At the HSE06@PBE level, tetragonal Ga$_2$AlPAs$_2$ (space group I$\bar{4}$m2) (biaxially strained by -3.6% in the (100) plane) shows a theoretical band gap of 1.29 eV.

According to GGA-PBEsol, trigonal Al$_4$ZrC$_4$ (space group P$\bar{3}$m1) (-3% strain applied along the [1$\bar{1}$00] axis) has a theoretical band gap of 0.00 eV.

At the LDA level, tetragonal KLaTi$_2$O$_6$ (space group P4/mmm) shows a theoretical band gap of 1.87 eV.

At the optB88-vdW level, tetragonal La$_2$IrIn$_8$ (space group P4/mmm) (biaxially strained by +1.2% in the (001) plane) shows a theoretical band gap of 0.00 eV.

According to SCAN, rhombohedral cadmium silicon diarsenide (space group R3m) (biaxially strained by -1.2% in the (0001) plane) has a theoretical band gap of 0.00 eV. Experiment gives unstrained CdSiAs2 (chalcopyrite, I-42d) a band gap of 1.6 eV (298 K).

At the HSE06 level, 4H-tin(IV) sulfide (space group P6$_3$mc) (biaxially strained by +0.8% in the (0001) plane) shows a theoretical band gap of 1.88 eV. In the lab, unstrained SnS2 (4-layer polytype, P63mc) shows a band gap of 2.22 eV (optical absorption).

At the HSE06 level, monoclinic GeCO$_4$ (space group C2) (under 5 GPa) shows a theoretical band gap of 4.97 eV.

At the HSE06+D3(BJ) level, Al3PAs2 (space group P3m1) (+1.5% shear strain between [11-20] and [0001]) shows a theoretical band gap of 2.03 eV.

According to HSE06@PBE, ideal β-cristobalite germanium oxide (biaxially strained by +2% in the (110) plane) has a theoretical band gap of 3.95 eV. In the lab, unstrained GeO2 (amorphous) shows an optical gap of 5.63 eV.

According to r²SCAN, cubic caesium germanium bromide (space group Pm$\bar{3}$m) (in the CsSnBr$_3$ lattice) has a theoretical band gap of 1.36 eV.

According to HSE06@PBE, tetragonal Sr$_2$HfZrO$_6$ (space group P4/mcc) has a theoretical band gap of 5.64 eV.

At the HSE06@PBE level, cubic Li$_6$AsPO$_8$ (space group P23) shows a theoretical band gap of 6.38 eV.

At the WC level, L11 PtPd shows a theoretical band gap of 0.00 eV.

At the PBE0@PBE level, ZnSiN2 (space group R3m) (+1.5% biaxial strain in the (0001) plane, other dimensions held) shows a theoretical band gap of 2.57 eV.

According to GGA-PBEsol, W4Mo2Ir3Ag3 (space group Pm) (-2% biaxial strain in the (001) plane) has a theoretical band gap of 0.00 eV.

At the GGA-PBE level, orthorhombic InAl$_3$P$_2$As$_2$ (space group Pmm2) (in the GaAl$_3$P$_2$As$_2$ lattice) shows a theoretical band gap of 1.10 eV.

According to PBE0@PBE, orthorhombic Pb$_3$Sn$_2$O$_7$ (space group Cmcm) has a theoretical band gap of 3.95 eV.

According to HSE06, cubic MgCdGa$_4$O$_8$ (space group F$\bar{4}$3m) has a theoretical band gap of 4.00 eV.

According to HSE06, orthorhombic KLaZr$_2$O$_6$ (space group Pmm2) has a theoretical band gap of 4.85 eV.

At the HSE06 level, monoclinic YSc$_4$InN$_6$ (space group Cm) (biaxially strained by -1% in the (100) plane) shows a theoretical band gap of 1.47 eV.

At the r²SCAN level, a two-dimensional crystal of Bi2SSeTe (in-plane strain: +0.75%, biaxial) shows a theoretical band gap of 1.52 eV.

According to LDA, HfZrCN (space group R3m) (-0.75% biaxial strain in the (0001) plane) has a theoretical band gap of 0.00 eV.

At the GGA-PBE level, CdI2-type ferrous bromide shows a theoretical band gap of 0.00 eV.

According to r²SCAN, monoclinic SnGe$_3$ (space group C2/m) has a theoretical band gap of 0.00 eV.

According to PBE+D3(BJ), SbVS4 (space group P63/mmc) (spins alternating (0001) planes) has a theoretical band gap of 0.00 eV.

At the GGA-PBE level, zinc-blende GaSb (space group F-43m) (+1.6% uniaxial strain along [001]) shows a theoretical band gap of 0.00 eV. Experiment gives unstrained GaSb (zincblende, F-43m) a band gap of 0.7 eV (300 K).

At the GGA-PBE level, trigonal Mo$_2$SSe$_3$ (space group P$\bar{3}$m1) (20% unlike-species pairs, P$\bar{3}$m1 ordering) shows a theoretical band gap of 0.47 eV.

According to GW (G0W0 from PBE), trigonal ScGe$_2$SbS$_5$ (space group P3m1) has a theoretical band gap of 1.01 eV.

According to HSE06@PBE, CdZn3Se4 (space group P3m1) has a theoretical band gap of 1.66 eV. In the lab, CdZn3Se4 (alloy, F-43m) shows a band gap of 2.46 eV (film, 15 K, photoluminescence).

At the revPBE level, a 2D sheet of nickel(II) selenide shows a theoretical band gap of 0.00 eV.

At the GGA-PBEsol level, BC8 carbon (biaxially strained by -2.4% in the (110) plane) shows a theoretical band gap of 2.04 eV. Measurements on unstrained C (diamond, Fd-3m) find a band gap of 5.47 eV (300 K).

At the GGA-PBE level, trigonal Ga$_3$PNSb (space group P3m1) shows a theoretical band gap of 0.00 eV.